crystal	symmetry	case	experiment	method	result
Be12GeB6	P1	-	-	r2SCAN, for the best-conducting or the mean polarisation	energy of the lowest plasmon for the best-conducting or the mean polarisation 2.20 eV
C1b MnAuSn	-	-	ordered moment = 3.8 μB (for Mn), saturation moment per atom = 1.267 μB (saturation magnetisation)	DFT (r2SCAN)	largest atomic moment 4.25 μB; magnetisation 0.77 T; size of the spin polarisation at Fermi level 25 %; lead of parallel spins over the best other order 114 meV per magnetic atom
orthorhombic ScGe3 (021) surface	No. 63	-	-	DFT (r2SCAN)	work function 4.7 eV
tetragonal Fe3Co2NiSi2	No. 132	-	-	r2SCAN+DMFT at 600 K with a fixed double counting, paramagnetic, with an assumed rate for phonons	resistivity at 600 K by DMFT 160 μΩ cm; Seebeck coefficient at 600 K by DMFT -25 μV/K
hexagonal SrHg3Ti4O12	No. 193	-	-	r2SCAN with the gap of HSE06, with independent particles	film's extinction coefficient k at 532 nm 0.00; film's refractive index n at 532 nm 2.51
hexagonal W5PtC4	No. 187	-	-	DFT (r2SCAN)	shear modulus 234 GPa; Young's modulus 580 GPa
hexagonal Zr5CoSb3 (0001) surface	No. 193	spin polarisation off	-	DFT (PBEsol)	work function 3.4 eV
chalcopyrite MgGeP2	-	-	-	DFT (r2SCAN)	shear modulus 35 GPa; Young's modulus 90 GPa
trigonal Er2O2S	No. 164	-	density = 8.16 g/cm³ (X-ray)	DFT (r2SCAN)	density 8.39 g/cm³; energy above competing phases -108 meV/atom
orthorhombic LuCu	No. 63	-	-	r2SCAN+rVV10, from the optical spectrum	plasma energy of the free electrons 4.33 eV
rhombohedral GeVO3	No. 148	-	-	r2SCAN+U	density 5.62 g/cm³; energy above competing phases 81 meV/atom
hexagonal Hf4GaSnC2	No. 187	-	-	DFT (PBEsol)	magnetic moment 0.0 μB/atom
ScHfCo4	F-43m	-	-	DFT (r2SCAN)	mean linear thermal expansion at 300 K in the full quasi-harmonic approximation by r2SCAN 12.2 10⁻⁶/K; share of the positive part of the expansion at 300 K that modes with a negative Grüneisen parameter cancel, by r2SCAN 0.00 %; thermal stress on silicon for each kelvin (from the expansion by r2SCAN) 1.90 MPa/K
monoclinic Y4ZrRh2N (31-1) surface	No. 15	-	-	DFT (PBEsol)	surface energy 1.4 J/m2
CsTl3Sn4S6	P-1	(110) surface	-	r2SCAN+rVV10	ionization potential 3.7 eV
monoclinic Al2Si2O7	No. 15	-	-	hybrid DFT (HSE06)	theoretical band gap 7.2 eV
triclinic Zn5Be4Fe3Si6O24	No. 1	-	-	r2SCAN+U	volume 11 Å³/atom
tetragonal LiCu3H4	No. 121	-	-	hybrid DFT (HSE06)	theoretical band gap 1.3 eV
Si6Sb3As	Pm	-	-	HSE06+D3	formation energy 0.1 eV/atom
tetragonal VRu2Rh8Ir	No. 139	-	-	DFT (r2SCAN)	ratio of the second-greatest to the greatest of the three principal plasma energies 1; share of sunlight that a flat surface absorbs 20 %; transmittance of daylight through a film 10 nm thick 8 %; plasmonic quality −ε1/ε2 at 633 nm 0.77; reflectance at 633 nm 79 %; contrast of the reflectance between polarisations at 633 nm 2 points
Ca5SnBr4	I4/m	-	-	DFT (r2SCAN)	magnetic moment 0.0 μB/atom
monoclinic V4NiB4 (001) surface	No. 12	spin polarisation off	-	DFT (r2SCAN)	work function 4.5 eV
orthorhombic NaAl(CN2)2	No. 58	-	-	B3LYP	formation energy -0.5 eV/atom
orthorhombic Si5As2	No. 63	-	-	DFT (r2SCAN)	formation energy 0.0 eV/atom